compound & symmetry & system & theory & result & measured \\
\hline
FeNiB2 & Amm2 & - & r²SCAN & volume 8.0 Å³/atom & - \\
Ni₇As & Fm3̄m, #225 & - & GGA-PBE & formation energy -0.07 eV/atom & - \\
cubic MgZrF₆ & - & - & PBE0 & computed band gap 10.02 eV & - \\
Cu2ZrF10 & P-6m2 & - & r²SCAN & net magnetic moment 0.00 μB/atom & - \\
EuB3O6 & R3 & - & r²SCAN & net magnetic moment 0.60 μB/atom & - \\
Mn₃Sb₂S₆ & C2, #5 & element: Mn & PBEsol+U+V (U and V by linear response) & largest moment of an atom by PBEsol+U+V 4.30 μB & - \\
U₂RuSb₄ & P4̄m2, #115 & - & r2SCAN+rVV10 & formation energy -0.44 eV/atom & - \\
Na₃AgS₂ & Ibam, #72 & - & r²SCAN & computed band gap 2.68 eV & - \\
LiAg₂SbS₃ & Cc, #9 & - & r2SCAN+rVV10 & volume 21.1 Å³/atom & - \\
K3Fe4Cl12 & P1 & - & r2SCAN+U+rVV10 & net magnetic moment 0.05 μB/atom & - \\
BaPbO₂ & Cc, #9 & - & r²SCAN & strongest infrared line 341 cm⁻¹; strength of the strongest infrared line 717 km/mol per formula unit; strength per volume of all the infrared lines 38.25 km/mol per Å³; share of the strongest infrared line in the strength of all 23 %; highest vibration at Γ, without the longitudinal shift 454 cm⁻¹ & - \\
Hf₃Ti₂Ir₃Cu & P6₃/mcm, #193 & - & r²SCAN & formation energy -0.70 eV/atom & - \\
Cr₂B₂O₅ & P1̄, #2 & - & r2SCAN+U & density 3.64 g/cm³; energy above competing phases 113 meV/atom & - \\
Ti3Rh & Pm-3n & - & r²SCAN & density 6.50 g/cm³; cohesive energy 5.31 eV/atom; states at Fermi level 0.965 per eV per atom & - \\
KSbF₆ & R3̄, #148 & - & r²SCAN & density 3.14 g/cm³; cohesive energy 3.84 eV/atom & KSbF6 (cubic, Ia-3): density = 3.457 g/cm³ \\
RbNaMn₂O₄ & Pmmn, #59 & - & r2SCAN+rVV10 & volume 12.4 Å³/atom & - \\
AuInSe₂ & P4̄2₁m, #113 & - & HSE & computed least direct gap 2.62 eV & - \\
stephanite (Ag₅SbS₄) & - & - & r²SCAN & volume 21.2 Å³/atom & volume = 20.80 Å³/atom (diffraction) \\
scheelite-type NaIO4 & I41/a & - & GGA-PBE & net magnetic moment 0.00 μB/atom & - \\
CuBeInS₃ & Cc, #9 & - & r²SCAN & volume 18.6 Å³/atom & - \\
Cs₂MnI₄ & I4̄2m, #121 & - & a learned potential, on a structure that the potential relaxed and DFT didn't & volume by a learned potential, on a structure that it relaxed and DFT didn't 46.00 Å³ per atom; formation energy by a learned potential, on a structure that it relaxed and DFT didn't -1.379 eV per atom; energy above rivals by a learned potential, on a structure that it relaxed and DFT didn't 46 meV per atom & - \\
Sr₂PdTl & Fm3̄m, #225 & - & GGA-PBE & net magnetic moment 0.00 μB/atom & - \\
pyrite-type PtBi2 & Pa-3 & - & GGA-PBE & density 12.78 g/cm³; energy above competing phases 9 meV/atom; cohesive energy 3.77 eV/atom; states at Fermi level 0.33 per eV per atom & density = 13.526 g/cm³ (pyrite, 298 K) \\
ThNCl & P4/nmm, #129 & - & DD-r2SCANH with spin-orbit coupling & computed band gap 4.17 eV & band gap = 3.79 eV (UV-vis diffuse reflectance) \\
FeSeI & I2₁2₁2₁, #24 & - & r²SCAN & net magnetic moment 0.00 μB/atom & - \\
MgPt(CN)₂ & Immm, #71 & - & r²SCAN & volume 13.6 Å³/atom & - \\
Na₃Li₆Ba₂Mg₂ & P6/mmm, #191 & - & r²SCAN & net magnetic moment 0.00 μB/atom & - \\
K2Na3LiBi2 & Pn-3m & - & GGA-PBE & net magnetic moment 0.00 μB/atom & - \\
BiTh₂ON & I4̄m2, #119 & - & r2SCANh & computed least direct gap 1.12 eV; density 10.79 g/cm³; energy above competing phases -72 meV/atom & - \\
HfAuGa & P6̄m2, #187 & - & GGA-PBE & shear modulus 62 GPa; Young's modulus 161 GPa & - \\
Ca₂CoAlO₅ & P1, #1 & - & r2SCAN+U & net magnetic moment 0.00 μB/atom & - \\
LiCaGa2Ge2 & P-3m1 & - & GGA-PBE & density 4.63 g/cm³; energy above competing phases 35 meV/atom; cohesive energy 3.07 eV/atom; states at Fermi level 0.23 per eV per atom & - \\